Calculated properties

* Mn2FeZn [P4/mmm]: r²SCAN volume 13.6 Å³/atom
* InTaF3 [P-1]: r²SCAN volume 19.5 Å³/atom
* WZ indium arsenide: r2SCAN+rVV10 volume 28.1 Å³/atom; vs lab value: InAs (F-43m): volume = 27.79 Å³/atom (diffraction)
* C14 TaMn2: r²SCAN volume 14.2 Å³/atom; vs lab value: volume = 13.26 Å³/atom (diffraction)
* indium bismuthide [P4/nmm]: r2SCAN+rVV10 volume 30.5 Å³/atom; vs lab value: volume = 29.88 Å³/atom (diffraction)
* A15 Nb3Si [Pm-3n], no spin: r²SCAN volume 16.6 Å³/atom; vs lab value: Nb3Si (Pm-3m): volume = 18.79 Å³/atom (diffraction)
* Y2AgCuO4 [P-6m2]: r²SCAN volume 15.9 Å³/atom
* Ba2Sr2MnFeTa2O12 [C2/m]: r²SCAN volume 13.4 Å³/atom